Calculated properties

We ran DFT (r2SCAN) on SrRaP6 (Cm) and found that its mean Bader charge on radium atoms is 1.40 e, its mean Bader charge on strontium atoms is 1.49 e and its mean Bader charge on phosphorus atoms is -0.48 e.

When elpasolite cesium sodium lanthanum chloride is calculated with r2SCAN+rVV10, the m*_DOS (electrons) is 30 m0, the effective DOS Nc (T = 300 K) is 4.2e+21 cm⁻³, the energy of the next conduction band above the lowest one is 0.08 eV, the effective hole mass is 2.5 m0, the valence-band density-of-states effective mass is 9.7 m0 and the effective density of states at the valence band edge at 300 K is 7.5e+20 cm⁻³.

When MoMnMg2O6 (P1) is calculated with r2SCAN+U, the m* of holes at 6° from the c-axis is 0.96 m0, the hole mass 16° off the a-axis is 2.5 m0 and the hole effective mass mh* at 16° from the b* axis is 2.5 m0.

We ran DFT (r2SCAN) on Zr2Pd8Si (Immm) and found that its imaginary part of the interband dielectric function at 0.5 eV is 38, its imaginary part of the interband dielectric function at 0.75 eV is 25, its imaginary part of the interband dielectric function at 1 eV is 26, its imaginary part of the interband dielectric function at 1.25 eV is 25, its imaginary part of the interband dielectric function at 1.5 eV is 23 and its imaginary part of the interband dielectric function at 2 eV is 21.

When C12H26Cl2N6O12Pd (P-1) is calculated with r2SCAN+rVV10, the formation energy is -0.21 eV atom⁻¹.

When Ba2O(SO4) (C2/m) is calculated with r2SCAN shifted to the HSE06 gap, the refractive index in the long-wavelength limit is 1.71, the optical dielectric constant is 2.93, the n(589 nm) is 1.73, the long-wavelength Δn is 0.039, the Δn(589 nm) is 0.043 and the νd is 51.

When In2NaCsI4 (P2/m) is calculated with r2SCAN+rVV10, the electron effective mass along a direction 6° from [001] is 0.35 m0, the electron effective mass along [010] is 0.41 m0 and the electron effective mass at 6° from the normal to the bc plane is 0.96 m0.

When Be5PdRh4 (P4/mmm) is calculated with DFT (r2SCAN), the bare Drude plasma energy is 7.28 eV, the lowest unscreened intraband plasma energy over electric-field directions is 6.07 eV, the lowest plasmon energy is 23.01 eV, the −Re(ε)/Im(ε) at a wavelength of 633 nm is 0.79, the solar absorptance of an opaque sample is 30 % and the fraction of daylight transmitted by a 10-nm-thick film is 40 %.

As measured, ZnV2O6 (monoclinic ambient phase, C2/m) has a bulk modulus of 129 GPa (300 K, high-pressure synchrotron powder XRD). We ran DFT (r2SCAN) on ZnV2O6 (zinc metavanadate) (P-1) and found that its bulk modulus B is 97 GPa.

We ran r2SCAN+rVV10 on ScBaCsBr6 (P-31c) and found that its bromine electric field gradient (Vzz) is 11.4 ×10²¹ V/m², its EFG asymmetry (Br) is 0.37, its unsigned quadrupole coupling constant (QCC) of Br is 85.0 MHz and its highest Br NQR frequency is 43.5 MHz.

We ran DFT (r2SCAN) on Li2RuF6 (P42/mnm) and found that its second-order elastic constant C11 is 83.7 GPa, its second-order elastic constant C12 is 50.1 GPa, its second-order elastic constant C13 is 34.1 GPa, its second-order elastic constant C33 is 103 GPa, its second-order elastic constant C44 is 34.2 GPa and its second-order elastic constant C66 is 43.9 GPa.

When Al3CuPd2Zr3 (P-62m) is calculated with DFT (r2SCAN), the 3p orbital population per Al atom (occupied states) is 2.5 and the centre of gravity of the occupied Al 3p states with respect to the Fermi energy is -3.04 eV.

We ran DFT (r2SCAN) on ordered PdGe0.25Si0.75 (Pm) and found that its bulk modulus B is 155 GPa.

When Ta2CuTe4 (Pm) is calculated with DFT (r2SCAN), the imaginary part of the interband dielectric function at 0.5 eV is 23, the imaginary part of the interband dielectric function at 0.75 eV is 20, the imaginary part of the interband dielectric function at 1 eV is 17, the imaginary part of the interband dielectric function at 1.25 eV is 11, the imaginary part of the interband dielectric function at 1.5 eV is 6.9 and the imaginary part of the interband dielectric function at 2 eV is 6.5.

When Cr4NiCuSe8 (F-43m) is calculated with DFT (r2SCAN), the PDOS(EF) of copper 3d orbitals per eV per atom of Cu is 0.16, the PDOS(EF) of nickel 3d orbitals per eV per atom of Ni is 2.09, the PDOS(EF) of chromium 3d orbitals per eV per atom of Cr is 0.20 and the PDOS(EF) of selenium 4p orbitals per eV per atom of Se is 0.22.

We ran DFT (r2SCAN) on InTi5 (Cmmm) and found that its average volume per atom is 18.0 Å3/atom.